HSE06 run on Al3BS2 [P63/mmc] finished: cell volume per atom = 19.6 Å^3/atom
r2SCAN run on Ac-Pd-Hg compound Ac2PdHg [Fm-3m] finished: formation energy = -0.61 eV/atom
r2SCAN run on CsNaCaI4 (cesium sodium calcium iodide) [Pnma] finished: signed distance to the hull of all other phases (positive above) = 23 meV atom⁻¹
r2SCANh run on Ga2Al2Sb3As [P-4m2] finished: total (electronic + ionic) dielectric constant = 12.6
HSE06+D3 run on In2GaGeS3 [P-3m1] finished: magnetic moment = 0.00 Bohr magnetons per atom
HSE06 run on KNa2As (potassium sodium arsenide) [Fm-3m] finished: computed energy band gap = 1.33 eV
r2SCANh run on 2H-SiC [P63mc] (remark: without LO-TO splitting) finished: highest optical phonon frequency at Γ = 858 cm⁻¹ [lab value: SiC (3-layer polytype, F-43m): highest zone-centre phonon = 795 cm⁻¹ (Raman)]
HSE06 run on wurtzite InP [P63mc] finished: computed direct band gap = 1.48 eV [lab value: InP (P63mc): band gap = 1.42 eV (nanostructure, 300 K, photoluminescence)]
HSE06 run on antiperovskite Li3SeF finished: computed direct band gap = 5.13 eV, crystal density = 3.18 g/cm³, signed distance to the hull of all other phases (positive above) = 59 meV atom⁻¹
r2SCAN run on TiWNi6 [P-6m2] finished: cell volume per atom = 11.5 Å^3/atom
HSE06+D3 run on PtSn2Se6 (platinum tin selenide) [R-3] finished: magnetic moment = 0.00 Bohr magnetons per atom
r2SCAN+rVV10 run on Y4Sb3Te5 [P-4m2] finished: magnetic moment = 0.00 Bohr magnetons per atom
r2SCAN run on BeCl2 (beryllium chloride) [Pa-3], (110) surface finished: surface energy = 0.23 J/m²
r2SCAN+U run on SrCu10O6 (strontium copper oxide) [Aea2] finished: cell volume per atom = 14.1 Å^3/atom
r2SCAN+U run on Mg3VO4 (magnesium vanadium oxide) [R-3m], temperature: 300 finished: Γ_4ph/Γ_total of heat-carrying phonons at 300 K (r2SCAN+U, BTE) = 9.2 %, phonon mean free path at 50% cumulative lattice thermal conductivity at 300 K (BTE, r2SCAN+U) = 24.7 nm, enhancement of lattice thermal conductivity by isotopic purification at 300 K (r2SCAN+U) = 8.4 %
r2SCAN run on Tm-Zr compound TmZr3 [Pm-3m] finished: crystal density = 7.48 g/cm³, signed distance to the hull of all other phases (positive above) = 123 meV atom⁻¹, density of states at the Fermi level = 1.60 per eV per atom
HSE06 run on GdAlNb2O6 (gadolinium aluminum niobium oxide) [C2/m] finished: computed energy band gap = 2.46 eV
PBEsol run on ScRu2Sb (scandium ruthenium antimonide) [Fm-3m] finished: crystal density = 9.76 g/cm³, signed distance to the hull of all other phases (positive above) = -84 meV atom⁻¹, density of states at the Fermi level = 0.06 per eV per atom
PBE0 run on RbTlEr4Ta2W4O24 [C2] (remark: 4f moments left out) finished: magnetic moment = 0.00 Bohr magnetons per atom
r2SCAN run on γ′-Co4N, (210) surface finished: surface energy = 1.95 J/m²
r2SCAN run on Zr-Ta-Nb-Pb compound Zr2TaNb6Pb [P4/mmm] finished: formation energy = -0.02 eV/atom
r2SCAN+rVV10 run on SrPbSe2 [R-3m] finished: hole effective mass in the lightest direction = 0.42 m0, hole effective mass in the heaviest direction = 0.44 m0, hole DOS mass = 0.39 m0, VB1–VB2 splitting at the VBM = 0.79 eV, smallest separation ΔE_min to the next band for near-edge hole states = 0.69 eV, magnitude of the exchange splitting of the valence band edge = 0.00 eV
r2SCAN+rVV10 run on Li2WSe4 (lithium tungsten selenide) [I-4] finished: bulk modulus B = 21 GPa
r2SCAN run on BePd2S3 (beryllium palladium sulfide) [I-4m2] finished: computed energy band gap = 0.71 eV